{"compound": "tetragonal ScZrCoZn", "space_group": "P4mm", "method": "PBEsol+DMFT", "largest long-lived d-shell local moment in the paramagnetic state [Bohr magnetons]": 0.468, "maximum short-time (τ = 0) d-shell moment [Bohr magnetons]": 1.497, "ratio of the quasiparticle effective mass to the band mass": 1.367}
{"compound": "Ag4Hg5Al", "space_group": "P4/mmm", "method": "MACE-MPA-0 (machine-learned potential)", "remark": "without LO-TO splitting", "highest phonon wavenumber at q = 0 (without LO–TO splitting) [cm-1]": 136}
{"compound": "tetragonal BaAg2AlSe4", "space_group": "I-42m", "method": "PET-OMAD-S (machine-learned potential)", "remark": "without LO-TO splitting", "highest phonon wavenumber at q = 0 (without LO–TO splitting) [cm-1]": 339}
{"compound": "CsCl-type ScAu", "method": "PBEsol", "N(E) within ~0.2 eV of EF [states/eV per atom]": 0.768, "⟨vF⟩ [10⁵ m/s]": 5.151}
{"compound": "trigonal Sn2GeTe6", "space_group": "P-3m1", "method": "sX-LDA", "calculated band gap Eg [eV]": 0.00}
{"compound": "matlockite-type BaFBr", "space_group": "P4/nmm", "method": "TPSS", "directionally averaged hole effective mass (harmonic mean) [m0]": 1.103}
{"compound": "Pd4S", "space_group": "P-421c", "method": "PBEsol", "E_f [eV atom⁻¹]": -0.24, "lab value": "formation enthalpy -68 kJ/mol, or -0.14 eV/atom (298 K, thermochemical tables)"}
{"compound": "L12 YPd3", "method": "PBEsol", "lowest zone-center optical phonon frequency (negative if imaginary) [cm-1]": 128.7}
{"compound": "tetragonal Rb3RhO4", "space_group": "I4/mmm", "system": "uniaxial strain ∥ [100]: -1%", "method": "v2-sregTM", "N(E) within ~0.2 eV of EF [states/eV per atom]": 0.332, "degree of spin polarisation around EF [%]": 99.47, "largest single-site spin moment (m_max) [Bohr magnetons]": 0.912}
{"compound": "monoclinic Pt3Si4", "space_group": "C2/m", "method": "MACE-MPA-0 (machine-learned potential)", "lowest zone-center optical phonon frequency (negative if imaginary) [cm-1]": 37.64}
{"compound": "FeSi5", "space_group": "I4/mcm", "system": "-3% biaxial strain in the (001) plane, other dimensions held", "method": "r2SCAN", "N(E) within ~0.4 eV of EF [states/eV per atom]": 0.432, "strain energy [meV atom⁻¹]": 27.90, "mean in-plane stress σ∥ (positive = tensile) [GPa]": -12.54}
{"compound": "rhombohedral CrV2MoO6", "space_group": "R3", "method": "r2SCAN", "remark": "doubtful", "N(E) within ~0.2 eV of EF [states/eV per atom]": 0.627, "degree of spin polarisation around EF [%]": -26.19, "largest single-site spin moment (m_max) [Bohr magnetons]": 2.671}
{"compound": "NaAgC2N2", "space_group": "R-3m", "method": "PET-MAD-S 1.6 (machine-learned potential)", "E_f [eV atom⁻¹]": -0.05}
{"compound": "cubic NbO", "space_group": "Pm-3m", "system": "+6.75% [001]/[110] shear strain", "method": "SCAN", "N(E) within ~0.2 eV of EF [states/eV per atom]": 0.359, "strain energy [meV atom⁻¹]": 20.64, "shear stress [GPa]": 7.903}
{"compound": "orthorhombic K2CdSiTe4", "space_group": "Fmm2", "method": "LDA", "calculated band gap Eg [eV]": 0.60}
{"compound": "cubic RhCu7", "space_group": "Fm-3m", "method": "GFN1-xTB (tight binding)", "longitudinal sound velocity vl (polycrystalline) [km/s]": 3.810, "aggregate shear-wave velocity VS [km/s]": 1.728, "Debye characteristic temperature from elastic data [K]": 242.2}
{"compound": "orthorhombic VFeCoRh", "space_group": "Pmmm", "method": "WC", "net magnetization [μ_B/atom]": 0.30}
{"compound": "cubic PtGa", "space_group": "Pm-3m", "system": "lattice fixed to that of PtAl", "method": "r2SCAN", "N(E) within ~0.2 eV of EF [states/eV per atom]": 0.351, "⟨vF⟩ [10⁵ m/s]": 8.839}
{"compound": "tetragonal Cs2NiF4", "space_group": "I4/mmm", "method": "r2SCAN", "E_f [eV atom⁻¹]": -2.69}
{"compound": "Li2SrGeSe4", "space_group": "I-42m", "system": "at 2 GPa", "method": "GAM", "optical absorption threshold at 10 per micron [eV]": 3.049, "reflectance at 589 nm [%]": 22.12, "index of refraction at 589 nm": 2.776, "k at 589 nm": 0.011, "index of refraction at 193 nm": 2.029, "k at 193 nm": 2.011}
{"compound": "Al2SbBi", "space_group": "R-3m", "method": "PET-OMat-S (machine-learned potential)", "Voigt–Reuss–Hill shear modulus [GPa]": 16.53, "Hill-averaged Young's modulus [GPa]": 45.13, "elastic stiffness constant C11 [GPa]": 79.25, "elastic stiffness constant C12 [GPa]": 38.07, "elastic stiffness constant C13 [GPa]": 49.79, "elastic stiffness constant C33 [GPa]": 68.09}
{"compound": "rhombohedral Mg3WO6", "space_group": "R3", "method": "MS2", "E_f [eV atom⁻¹]": -2.66}
{"compound": "MnSiAl2", "space_group": "I4/mmm", "method": "MACE-MPA-0 (machine-learned potential)", "volume per atom [Å³/atom]": 13.0}
{"compound": "tetragonal WRuCu", "space_group": "I4mm", "system": "biaxial ε∥ = +1%, (110) plane", "method": "vdW-DF-C09", "N(E) within ~0.2 eV of EF [states/eV per atom]": 0.938, "⟨vF⟩ [10⁵ m/s]": 2.154}
{"compound": "rhombohedral Ag3NbS3Se", "space_group": "R3m", "method": "M06-SX", "remark": "doubtful", "average electron effective mass [m0]": 1.18}
{"compound": "monoclinic Li2Al2SiS6", "space_group": "Cc", "method": "SOGGA", "calculated minimum direct energy gap [eV]": 2.858}
{"compound": "trigonal Mg2Al2Se5", "space_group": "P-3m1", "system": "pressure: 3 GPa", "method": "LDA", "directionally averaged hole effective mass (harmonic mean) [m0]": 0.574}
{"compound": "HfV4CN4", "space_group": "R3m", "method": "PBEsol", "N(E) within ~0.2 eV of EF [states/eV per atom]": 0.624}
{"compound": "orthorhombic Sr2Ni3Ag4", "space_group": "Fmmm", "method": "HSE12", "N(E) within ~0.2 eV of EF [states/eV per atom]": 0.247}
{"compound": "tetragonal Pt4Cu3Al", "space_group": "I4/mmm", "method": "EAM (force field)", "remark": "doubtful: it relaxed to a cell whose proportions differ from the given one's by over 8%", "volume per atom [Å³/atom]": 13.4}
{"compound": "orthorhombic ordered MgS0.25Se0.75", "space_group": "Amm2", "system": "biaxial ε∥ = +1.2%, (001) plane", "method": "mTASK", "remark": "doubtful", "average electron effective mass [m0]": 0.37}
{"compound": "orthorhombic HfIrSi", "space_group": "Pnma", "method": "MACE-MPA-0 (machine-learned potential)", "bulk modulus [GPa]": 217}